Computed values

Formula & Space group & System & Theory & Remark & Result & measured \\
\hline
AlInS3 & P6_3/mmc & - & SevenNet-l3i5 (machine-learned potential) & - & lowest optical phonon frequency at Γ (imaginary shown as negative) -26.53 cm^-1 & - \\
η-AuSn4 & Ccce & on the lattice of PtSn4 & r²SCAN & doubtful & density of states within about 0.2 eV of the Fermi energy 0.403 states/eV per atom & - \\
MnPbO3 & R-3c & at 2.5 GPa & GGA-PBE & - & magnetic moment 0.60 Bohr magnetons per atom & - \\
hexagonal InN & - & - & B3LYP & - & calculated minimum vertical band gap 1.009 eV & band gap = 0.7 eV (300 K, direct) \\
CuGaSi & F-43m & cell parameters taken from AgGaSi & GGA-PBE & - & density of states within about 0.2 eV of the Fermi energy 0.326 states/eV per atom; mean Fermi velocity ⟨v_F⟩ 8.852 10⁵ m/s & - \\
CoMn2Ni & P2/m & - & SevenNet-0 (machine-learned potential) & - & volume per atom 10.7 A^3/atom & - \\
AlAsGaN & P3m1 & +1.5% [0001] uniaxial strain, lateral dimensions fixed & PET-OMat-S (machine-learned potential) & - & strain-induced change in total energy 1.997 meV per atom; uniaxial stress σ (positive in tension) 2.565 GPa & - \\
ReRh & P4/mmm & [110] axis strained uniaxially by -1% & GGA-PBE & - & mean ε_trans 0.346 % & - \\
neighborite (F3MgNa) & - & +2.25% biaxial strain parallel to (001) & r²SCAN & - & low-frequency dielectric constant 7.2 & - \\
HfMoSi4W2 & Pmmm & at a pressure of 10 GPa & GGA-PBE & - & calculated band gap 0.00 eV & - \\
O9ReW2 & Cmmm & [100] axis strained uniaxially by +0.75% & GGA-PBE & doubtful & density of states within about 0.4 eV of the Fermi energy 0.155 states/eV per atom & - \\
NbReS2Se2 & P3m1 & - & DFT-LDA & - & density of states within about 0.2 eV of the Fermi energy 0.766 states/eV per atom; maximum site-projected spin moment 0.000 μ_B & - \\
SrSnGe2 & P4/mmm & at 0.5 GPa & r2SCAN+D3(BJ) & doubtful & density of states within about 0.2 eV of the Fermi energy 0.499 states/eV per atom; mean Fermi velocity ⟨v_F⟩ 6.018 10⁵ m/s & - \\
NbO5Ta & P2/m & +1% biaxial strain parallel to (100) & LAK & - & m_h* (harmonic average over directions) 1.780 m0 & - \\
CsI6RbTe & F-43m & [001] axis strained uniaxially by +1.5% & SCAN & - & electron band mass 0.25 m0 & - \\
TiCoZn2 & P4/mmm & - & GGA-PBEsol & - & E_f -0.10 eV/atom & - \\
Al5NbTi2 & Pmm2 & -3% biaxial strain parallel to (100) & r²SCAN & - & density of states within about 0.2 eV of the Fermi energy 0.413 states/eV per atom & - \\
C4NbSi3 & P-4m2 & - & MACE-MPA-0 (machine-learned potential) & - & C44 56.59 GPa; polycrystalline Poisson's ratio ν (Hill average) 0.323; isotropic aggregate V_P 8.197 km/s; v_t (polycrystal) 4.196 km/s; elastic-constant Debye temperature T_D 622.0 K & - \\
AlLi3SrTe4 & P-43m & -2% biaxial strain parallel to (001) & r²SCAN & - & m_h* (harmonic average over directions) 0.786 m0 & - \\
Ni2Pt & P2/m & +1.5% biaxial strain parallel to (001) & EAM (force field) & - & strain-induced change in total energy 5.225 meV per atom; avg. in-plane stress (+ = tension) 4.538 GPa & - \\
ordered In0.25Ga0.25Al0.5As0.25Sb0.75 & Pm & [010] axis strained uniaxially by +1% & MACE-MPA-0 (machine-learned potential) & - & strain-induced change in total energy 0.540 meV per atom; uniaxial stress σ (positive in tension) 0.586 GPa & - \\
wurtzite AlAs & P6_3mc & -3% biaxial strain parallel to (0001) & r²SCAN & - & volume per atom 21.8 A^3/atom & unstrained AlAs (F-43m): volume = 22.67 Å³/atom (diffraction) \\
ordered In0.5Ga0.25Al0.25As & P-4m2 & - & PET-OMat-S+D3(BJ) (machine-learned potential) & - & K_0 62 GPa & - \\
ordered Sn0.5Si0.5O2 & P2_1 & - & LAK & - & electron band mass 0.54 m0 & - \\